Calculated properties

| Formula | Space group | System | experiment | Theory | Remark | Result |
|---|---|---|---|---|---|---|
| monoclinic Sc6Bi2PS3 | C2/m | - | - | MGGAC | - | electronic density of states near the Fermi level (within about 0.4 eV) 0.412 states/eV per atom |
| TaAu4 | C2/m | - | - | HISS | - | electronic density of states near the Fermi level (within about 0.4 eV) 0.450 states/eV per atom |
| trigonal TaWMo2S8 | P3m1 | +1% biaxial strain in the (0001) plane | - | DFT (LDA) | - | electronic density of states near the Fermi level (within about 0.4 eV) 0.185 states/eV per atom |
| monoclinic Y3Zr2TiN6 | C2/m | - | - | AM05 | - | electronic density of states near the Fermi level (within about 0.4 eV) 0.296 states/eV per atom |
| monoclinic GaSbS2 | P2/c | - | - | optB88-vdW | - | electronic density of states near the Fermi level (within about 0.4 eV) 0.135 states/eV per atom |
| spinel MgV2O4 | Fd-3m | +2% biaxial strain in the (001) plane | MgV2O4 (Fd-3m): ordered moment = 0.47 μB (for V, the component along c, at a low temperature, by neutron diffraction, on a single crystal) | DFT-PBEsol | not the ground state | electronic density of states near the Fermi level (within about 0.4 eV) 0.618 states/eV per atom; spin polarization P close to the Fermi level 77.35 %; maximum spin magnetic moment on a single atom 1.531 μB; strain energy Es 3.087 meV per atom; mean in-plane stress σ∥ (positive = tensile) 1.773 GPa |
| monoclinic CuSeO3 | P21/m | - | CuSeO3 (monoclinic, P21/c): ordered moment = 0.46 μB (for Cu, 1.5 K, neutron diffraction) | DFT (r2SCAN) | - | electronic density of states near the Fermi level (within about 0.4 eV) 0.222 states/eV per atom; spin polarization P close to the Fermi level -54.69 %; maximum spin magnetic moment on a single atom 0.608 μB |
| monoclinic TiNi4Ga | C2/m | - | - | DFT-PBEsol | doubtful: the average over energy may be far from the value at the Fermi level itself, and can even change the other way | electronic density of states near the Fermi level (within about 0.4 eV) 0.696 states/eV per atom |
| tetragonal LaNiN2 | P4/mmm | - | - | r²SCAN+rVV10 | - | electronic density of states near the Fermi level (within about 0.4 eV) 0.842 states/eV per atom |
| trigonal WTaC2 | P-3m1 | on the lattice of TiTaC2 | - | DFT-PBEsol | - | electronic density of states near the Fermi level (within about 0.4 eV) 0.390 states/eV per atom |
| monoclinic TiNi2Pt2 | C2/m | - | - | optPBE-vdW | - | electronic density of states near the Fermi level (within about 0.4 eV) 1.268 states/eV per atom; mixing enthalpy with respect to I4/m TiNi4 and I4/m TiPt4 -65.82 meV per atom |
| WPt5 | P2/m | - | - | AM05 | - | electronic density of states near the Fermi level (within about 0.4 eV) 0.895 states/eV per atom |